Calculated properties

At the rVV10 level, hexagonal BiTeCl (space group P63mc) shows a lattice constant a of 4.336 Å and a lattice constant c of 12.417 Å. Measurements on BiTeCl (P63mc) find a = 4.245, c = 12.399 Å (hexagonal layered low-pressure phase, single crystal, single-crystal XRD). According to r²SCAN, tetragonal BaMn2Sb2 (space group I4/mmm) has a lattice constant a of 4.424 Å and a lattice constant c of 14.398 Å. When it is measured, a = 4.397, c = 14.33 Å (tetragonal ThCr2Si2-type, single crystal, 300 K, single-crystal XRD). According to GGA-PBE, LaB6 (space group Pm-3m) has a lattice constant a of 4.155 Å. As measured, it has a = 4.15 Å (D2_1 (CaB6 type)). At the r²SCAN0 level, α-ThSi2-type LaSi2 (space group I41/amd) shows a lattice constant a of 4.410 Å and a lattice constant c of 13.451 Å. In the lab, LaSi2 (I41/amd) shows a = 4.31, c = 13.8 Å (β, α-ThSi2 type). At the vdW-DF3-opt2 level, L21 Ru2TiSi shows a lattice constant a of 5.967 Å. When it is measured, a = 5.96 Å (L2_1, powder, XRD Rietveld refinement). According to BLYP, half-Heusler GdPdBi has a lattice constant a of 6.913 Å. Experimentally, it has a = 6.691 Å (300 K, powder X-ray diffraction). According to HSE, cerussite (PbCO3) (space group Pnma) has a lattice constant a of 6.234 Å, a lattice constant b of 5.186 Å and a lattice constant c of 8.494 Å. In the lab, PbCO3 (Pnma) shows a = 6.147, b = 5.183, c = 8.499 Å (diffraction, on the paper's own axes). At the rev-vdW-DF2 level, half-Heusler TiNiSb shows a lattice constant a of 5.919 Å. Measurements on it find a = 5.872 Å (diffraction). According to revPBE, orthorhombic NiSO4 (space group Cmcm) has a lattice constant a of 5.245 Å, a lattice constant b of 8.064 Å and a lattice constant c of 6.561 Å. As measured, it has a = 5.155, b = 7.842, c = 6.338 Å (diffraction, on the paper's own axes). According to OFR2, tetragonal Tl6SeI4 (space group P4/mnc) has a lattice constant a of 9.110 Å and a lattice constant c of 9.667 Å. When it is measured, a = 9.18, c = 9.68 Å. According to OFR2, ErSi (space group Cmcm) has a lattice constant a of 4.194 Å, a lattice constant b of 10.355 Å and a lattice constant c of 3.782 Å. Experiment gives it a = 4.19, b = 10.35, c = 3.78 Å (diffraction, on the paper's own axes). At the revTPSS level, AlB2-type ScB2 (space group P6/mmm) shows a lattice constant a of 3.132 Å and a lattice constant c of 3.493 Å. When it is measured, a = 3.146, c = 3.518 Å (hexagonal). At the HSE level, D-type Er2S3 shows a lattice constant a of 10.077 Å, a lattice constant b of 3.981 Å, a lattice constant c of 17.466 Å and a cell angle β of 98.64 degrees. At the optB88-vdW level, wulfenite (PbMoO4) shows a lattice constant a of 5.474 Å and a lattice constant c of 12.160 Å. In experiments on PbMoO4 (I41/a), a = 5.435, c = 12.11 Å (wulfenite). At the PBE+D3 level, hexagonal SrIn2As2 (space group P63/mmc) shows a lattice constant a of 4.241 Å and a lattice constant c of 18.072 Å. As measured, it has a = 4.222, c = 18.11 Å (hexagonal EuIn2P2 type, single crystal, 200 K, single-crystal X-ray diffraction). At the PBE+U level, marcasite-type FeSe2 shows a lattice constant a of 5.162 Å, a lattice constant b of 6.315 Å and a lattice constant c of 3.966 Å. As measured, it has a = 4.8 Å (oP6, on the paper's own axes). According to r²SCAN, chalcostibite CuSbS2 has a lattice constant a of 6.087 Å, a lattice constant b of 3.795 Å and a lattice constant c of 14.568 Å. Experiment gives it a = 6.016, b = 3.797, c = 14.499 Å (diffraction, on the paper's own axes). At the rVV10 level, orthorhombic SrPbO3 shows a lattice constant a of 6.138 Å, a lattice constant b of 8.482 Å and a lattice constant c of 5.965 Å. As measured, it has a = 5.955 Å (298 K, powder XRD, on the paper's own axes). According to optB88-vdW, NaAlGe (space group P4/nmm) has a lattice constant a of 4.181 Å and a lattice constant c of 7.356 Å. As measured, it has a = 4.163, c = 7.415 Å (anti-PbFCl type, single crystal, single-crystal XRD). At the HSE06+D3 level, zinc-blende AlSb shows a lattice constant a of 6.089 Å. Measurements on AlSb (F-43m) find a = 6.136 Å (zincblende, 298 K). According to HSE, orthorhombic GdSi (space group Pnma) has a lattice constant a of 7.987 Å, a lattice constant b of 3.869 Å and a lattice constant c of 5.767 Å. Experimentally, it has a = 7.973, b = 3.858, c = 5.753 Å (diffraction, on the paper's own axes). At the optB86b-vdW level, orthorhombic As2O5 shows a lattice constant a of 4.680 Å, a lattice constant b of 8.470 Å and a lattice constant c of 8.753 Å. Measurements on it find a = 4.626, b = 8.449, c = 8.646 Å (diffraction, on the paper's own axes). According to BLYP, orthorhombic bixbyite Mn2O3 has a lattice constant a of 9.596 Å, a lattice constant b of 9.616 Å and a lattice constant c of 9.491 Å. Measurements on it find a = 9.405, b = 9.423, c = 9.416 Å (diffraction, on the paper's own axes). According to OFR2, tetragonal AgAlTe2 (space group I-42d) has a lattice constant a of 6.307 Å and a lattice constant c of 12.038 Å. Experimentally, it has a = 6.309, c = 11.85 Å (chalcopyrite, 298 K). At the MS2 level, 1T-TiS2 (space group P-3m1) shows a lattice constant a of 3.418 Å and a lattice constant c of 6.114 Å. Experiment gives TiS2 (P-3m1) a = 3.407, c = 5.695 Å (CdI2 type, single crystal, X-ray diffraction). According to revPBE, FeSi-type MnSi has a lattice constant a of 4.538 Å. Measurements on it find a = 4.556 Å (diffraction). At the rVV10 level, rutile-type NiF2 shows a lattice constant a of 4.696 Å and a lattice constant c of 3.112 Å. Experiment gives NiF2 (P42/mnm) a = 4.651, c = 3.084 Å (tetragonal). At the LDA level, EuGe2-type SrGe2 shows a lattice constant a of 4.068 Å and a lattice constant c of 4.984 Å. In the lab, it shows a = 4.104, c = 5.165 Å (experimental value quoted from Evers et al.). According to MS2, Cr2N (space group P-31m) has a lattice constant a of 4.810 Å and a lattice constant c of 4.495 Å. As measured, it has a = 4.811, c = 4.477 Å (diffraction). According to GGA-PBE, monoclinic Hg2SO4 (space group P2/c) has a lattice constant a of 6.295 Å, a lattice constant b of 4.713 Å, a lattice constant c of 8.743 Å and a cell angle β of 92.36 degrees. Experimentally, it has a = 6.277, b = 4.429, c = 8.36 Å (single crystal, 295 K, single-crystal X-ray diffraction, on the paper's own axes). According to r²SCAN+D4, cubic Laves phase YAl2 has a lattice constant a of 7.831 Å. As measured, it has a = 7.86 Å (MgCu2 type (C15)). At the r²SCAN+D4 level, spinel Sn3N4 (space group Fd-3m) shows a lattice constant a of 9.013 Å. Experiment gives Sn3N4 (Fd-3m) a = 9.037 Å (powder, neutron diffraction).